First-principles data

fcc aluminum by SevenNet-0 (machine-learned potential) → G_VRH 22.22 GPa, Hill Young's modulus E_H 61.06 GPa, total energy with respect to the P63/mmc structure -0.87 meV atom⁻¹, ν_VRH 0.374, longitudinal wave speed c_L in a polycrystal 6.366 km s⁻¹, v_t (polycrystal) 2.857 km s⁻¹ [lab value: shear modulus = 26 GPa (bulk), Young's modulus = 68 GPa (wrought/cast), Poisson's ratio = 0.33 (cast), longitudinal speed of sound = 6.42 km/s (polycrystal, 295 K), transverse speed of sound = 3.08 km/s (polycrystal, 293 K)]
As3GaIn2 in #63, at p = 6 GPa by r2SCAN+rVV10 → density of states within about 0.4 eV of the Fermi energy 0.443 states/eV per atom
AlIn3N4 in #65 by DFT (LDA) (remark: doubtful) → harmonic average of the effective mass of holes over crystal directions 0.396 m_0
CoGeNi2Si2 in #6 by vdW-DF-cx → density of states within about 0.4 eV of the Fermi energy 0.284 states/eV per atom
GaSbSe3, freestanding sheet, biaxially strained in plane by +2% by DFT (LDA) (remark: doubtful) → density of states within about 0.2 eV of the Fermi energy 0.255 states/eV per atom
FeCoPtNi in Pmmm, at 1.5 GPa by MACE-MPA-0 (machine-learned potential) → mean atomic volume 12.5 Å³/atom
InGaPSb in R3m, +0.75% uniaxial strain along [0001] by DFT-PBEsol → calculated energy band gap 0.00 eV
Br6CdSn in #146 by r2SCAN+rVV10 (remark: doubtful: it includes the strain energy of another functional's geometry) → ΔH_f -1.08 eV/atom